[hybrid DFT (HSE06)] D022 tantalum trialuminide, +1% isotropic strain within the (001) plane (remark: without LO-TO splitting): highest optical phonon frequency at Γ = 350 1/cm
[PET-OMAD-S+D3(BJ) (machine-learned potential)] lithium niobate-type zinc metagermanate: lattice thermal conductivity (κxx + κyy + κzz)/3 at 300 K = 10.07 W/(m·K), lattice thermal conductivity perpendicular to the c axis at 300 K = 9.865 W/(m·K), c-axis lattice thermal conductivity at 300 K = 10.47 W/(m·K), mean phonon thermal conductivity κph at 300 K, excluding phonon-isotope scattering = 10.26 W/(m·K)
[r²SCAN+rVV10] Ti4GaO2S (space group P-6m2): enthalpy of formation = -1.82 eV/atom
[DFT (r2SCAN)] Ti3Sb (space group Cmcm): V/N = 17.6 Å³/atom; vs expt.: Ti3Sb (Pm-3n): volume = 17.76 Å³/atom (diffraction)
[DFT-PBEsol] zinc sulphide (space group No. 156), under biaxial strain of +2.4% in the (0001) plane, other dimensions fixed: ε(0) = 9.6; vs expt.: unstrained ZnS (F-43m): static permittivity = 8.9 (300 K, oscillator fit to infrared reflectivity)
[DFT (r2SCAN)] W2MoC3 (space group No. 8): enthalpy of formation = -0.23 eV/atom
[MS-PBEl] SnGe2Sb2Te6 (space group No. 160), at a pressure of 2 GPa: mean density of states in a window of roughly ±0.4 eV centred on EF = 0.263 states/eV per atom
[PET-MAD-S 1.6 (machine-learned potential)] ordered YAl0.5In0.5O3 (space group No. 8), -3% isotropic strain within the (100) plane (remark: without LO-TO splitting): highest optical phonon frequency at Γ = 791 1/cm
[HSE06+BSE] Li3NbS3Te (space group No. 160), +2% isotropic strain within the (0001) plane: lowest direct exciton binding energy = 1.857 eV, energy of the first bright exciton = 1.963 eV
[r²SCAN+rVV10] ordered Zr0.5Ti0.5Zn2 (space group No. 216): magnetic moment = 0.43 Bohr magnetons per atom
[GW (G0W0 from PBEsol)] KPtO6I (space group P312): theoretical Eg^dir = 4.061 eV
[hybrid DFT (HSE06)] Lu2Pt2Al (space group No. 12): V/N = 20.0 Å³/atom
[PET-OMAD-S (machine-learned potential)] ordered HfSi0.5Ge0.5O4 (space group No. 119): Hill shear modulus = 97.28 GPa, isotropic Young's modulus in the Voigt–Reuss–Hill (VRH) scheme = 254.2 GPa, maximum zone-centre phonon frequency ω_max of the modelled cell = 963.7 1/cm, mixing enthalpy with respect to I41/amd HfSiO4 and I41/amd HfGeO4 = 6.052 meV/atom, isotropic Poisson ratio (VRH) = 0.307, vL (polycrystal) = 6.920 km s⁻¹
[hybrid DFT (HSE06)] Cu2HgO4 (space group No. 141): theoretical Eg^dir = 2.567 eV
[DFT-PBEsol] In2Ga4NP4As (space group P1), -0.5% biaxial strain in the (100) plane: V/N = 20.2 Å³/atom
[DFT-PBEsol] CaSnPbTe3 (space group Imm2) (remark: doubtful: it relaxed to a cell whose proportions differ from the given one's by over 8%): maximum zone-centre phonon frequency ω_max of the modelled cell = 171.7 1/cm, mixing enthalpy with respect to Immm CaPb2Te3 and Immm CaSn2Te3 = 1.502 meV/atom
[DFT (LDA)] Mg4La5Y3 (space group I4/mmm) (remark: doubtful: it includes the strain energy of another functional's geometry): enthalpy of formation = -0.05 eV/atom
[PBEsol+D3(BJ)] TFE (space group No. 14), at a pressure of 4 GPa: V/N = 10.2 Å³/atom
[DFT-PBEsol] β-Mg3As2 (space group P-3m1): lattice constant a = 4.262 angstrom, lattice constant c = 6.687 angstrom, volumetric mass density = 3.516 g/cm^3, ⟨dNN⟩ = 2.666 angstrom; vs expt.: a = 4.264, c = 6.738 Å (La2O3 type); Mg3As2 (phase not stated): density = 3.148 g/cm³ (298 K)
[PBEsol+DMFT] Ta2HfVN4 (space group No. 99), at the lattice parameters of Ta2NbVN4: largest local d moment surviving at long times in the paramagnet = 0.802 μB, maximum instantaneous local moment of a d shell = 1.881 μB, effective mass enhancement = 1.667
[r²SCAN+rVV10] ordered TiGa0.2Al0.8 (space group No. 123) (remark: doubtful: it includes the strain energy of another functional's geometry): enthalpy of formation = -0.47 eV/atom
[SevenNet-0 (machine-learned potential)] KLi2AsS4 (space group No. 121) (remark: without LO-TO splitting): highest optical phonon frequency at Γ = 357 1/cm
[r²SCAN+rVV10] CaLaPt (space group No. 63): V/N = 30.9 Å³/atom
[SCAN] LaAuS2 (space group No. 166): reciprocal of the direction-averaged inverse hole effective mass = 0.666 m_0